{"compound": "La2Ni3Au4", "space_group": "Fmmm, no. 69", "method": "GGA-PBEsol", "E_f [eV atom⁻¹]": -0.5}
{"compound": "Ag4Sn2Se5", "space_group": "R-3m, no. 166", "method": "r2SCAN+D3(BJ)-ATM", "E_f [eV atom⁻¹]": -0.2}
{"compound": "Cu2GeS3 (copper germanium sulfide)", "space_group": "Cmc2_1, no. 36", "method": "r²SCAN", "E_f [eV atom⁻¹]": -0.4, "lab value": "Cu2GeS3 (Cc): formation enthalpy -213.7 kJ/mol, or -0.3691 eV/atom (298 K, EMF with Cu4RbCl3I2 solid electrolyte)"}
{"compound": "Pb3O4 (lead tetroxide)", "space_group": "Pbam, no. 55", "method": "GGA-PBEsol", "E_f [eV atom⁻¹]": -1.1, "lab value": "Pb3O4 (minium, tetragonal, P42/mbc): formation enthalpy -718.4 kJ/mol (298 K)"}
{"compound": "BiAlO3", "space_group": "Pnma, no. 62", "method": "GGA-PBEsol", "E_f [eV atom⁻¹]": -2.2}
{"compound": "ordered Rb2In0.5Ga2.5", "space_group": "Imm2, no. 44", "method": "PET-OMat-S (machine-learned potential)", "E_f [eV atom⁻¹]": -0.1}
{"compound": "NbPtAu", "space_group": "Cmcm, no. 63", "method": "mBEEF", "remark": "doubtful: it includes the strain energy of another functional's geometry", "E_f [eV atom⁻¹]": -0.5}
{"compound": "Y3CBi", "space_group": "P6_3/mmc, no. 194", "method": "GGA-PBEsol", "E_f [eV atom⁻¹]": -0.6}
{"compound": "La2YGa6", "space_group": "R-3m, no. 166", "method": "AM05", "remark": "doubtful: it includes the strain energy of another functional's geometry", "E_f [eV atom⁻¹]": -0.7}
{"compound": "BaMgInGa3", "space_group": "P3m1, no. 156", "method": "HSE", "remark": "doubtful: it includes the strain energy of another functional's geometry", "E_f [eV atom⁻¹]": -0.3}
{"compound": "Ca2AlF8", "space_group": "C2/m, no. 12", "method": "r²SCAN", "E_f [eV atom⁻¹]": -3.6}
{"compound": "La2AsSe", "space_group": "C2/c, no. 15", "method": "HSE", "remark": "doubtful: it includes the strain energy of another functional's geometry", "E_f [eV atom⁻¹]": -2.1}
{"compound": "Cs2RbCr3Se6", "space_group": "Cm, no. 8", "method": "r²SCAN", "E_f [eV atom⁻¹]": -1.1}
{"compound": "Ca4Pt2Pd", "space_group": "R-3m, no. 166", "method": "SOGGA11", "E_f [eV atom⁻¹]": -0.6}
{"compound": "MgCd2STe2", "space_group": "Cm, no. 8", "method": "GGA-PBEsol", "E_f [eV atom⁻¹]": -0.6}
{"compound": "FeTi2Si2", "space_group": "C2/m", "method": "PET-OMat-S (machine-learned potential)", "E_f [eV atom⁻¹]": -0.7}
{"compound": "Bi2S3 (bismuth trisulfide)", "space_group": "P31c, no. 159", "method": "BLYP+D3(BJ)", "remark": "doubtful: it includes the strain energy of another functional's geometry", "E_f [eV atom⁻¹]": -0.5, "lab value": "Bi2S3 (Pnma): formation enthalpy -143 kJ/mol"}
{"compound": "Sc2VO5", "space_group": "I-4", "method": "HSE", "remark": "doubtful: it includes the strain energy of another functional's geometry", "E_f [eV atom⁻¹]": -3.3}
{"compound": "MnRuBi4", "space_group": "P2/m", "method": "GGA-PBEsol", "E_f [eV atom⁻¹]": 0.2}
{"compound": "Pb2GeBr6", "space_group": "P-31m", "method": "r2SCAN+rVV10", "E_f [eV atom⁻¹]": -1.1}
{"compound": "Y6Al2O", "space_group": "Fm-3m, no. 225", "method": "MACE-MPA-0 (machine-learned potential)", "E_f [eV atom⁻¹]": -0.8}
{"compound": "K4CdBi2", "space_group": "R-3m, no. 166", "method": "PET-MAD-S 1.6 (machine-learned potential)", "E_f [eV atom⁻¹]": -0.5}
{"compound": "CaTi2O4", "space_group": "Cmcm, no. 63", "method": "GGA-PBEsol", "E_f [eV atom⁻¹]": -3.1}
{"compound": "HfNi3Ge2", "space_group": "P63/mmc", "method": "r²SCAN", "E_f [eV atom⁻¹]": -0.5}
{"compound": "Pd3RhNi4As2P2", "space_group": "I4mm, no. 107", "method": "PET-OMat-S (machine-learned potential)", "E_f [eV atom⁻¹]": -0.4}
{"compound": "MgLaSn", "space_group": "P4/nmm, no. 129", "method": "HSE", "remark": "doubtful: it includes the strain energy of another functional's geometry", "E_f [eV atom⁻¹]": -0.7}
{"compound": "Ti4Ni7AgAl4", "space_group": "P-43m, no. 215", "method": "SevenNet-0 (machine-learned potential)", "E_f [eV atom⁻¹]": -0.6}
{"compound": "Hf3Sn5B4N4", "space_group": "Cm, no. 8", "method": "AM05", "remark": "doubtful: it includes the strain energy of another functional's geometry", "E_f [eV atom⁻¹]": -0.2}
{"compound": "ZnGa4Al5", "space_group": "P2/m, no. 10", "method": "GGA-PBEsol", "E_f [eV atom⁻¹]": 0.0}
{"compound": "Ga7N2P5", "space_group": "I-4m2, no. 119", "method": "GGA-PBEsol", "E_f [eV atom⁻¹]": -0.3}
{"compound": "Mn2Ni4Zn3", "space_group": "C2/m, no. 12", "method": "HSE", "remark": "doubtful: it includes the strain energy of another functional's geometry", "E_f [eV atom⁻¹]": -0.2}
{"compound": "InSbS3", "space_group": "C2/m, no. 12", "method": "LDA", "remark": "doubtful: it includes the strain energy of another functional's geometry", "E_f [eV atom⁻¹]": -0.4}